DFT results

| Crystal | Symmetry | experiment | Method | Mean atomic volume [A^3/atom] |
|---|---|---|---|---|
| Ti₃N₂ | #71 | - | r2SCAN+rVV10 | 11.3 |
| CrB₂ | #166 | CrB2 (P6/mmm): volume = 7.82 Å³/atom (diffraction) | r2SCAN | 7.8 |
| Mn₃Fe₃Co₂Ni₄ | #25 | - | r2SCAN | 11.9 |
| CsRb₂YNb₂O₈ | #164 | - | r2SCAN | 19.2 |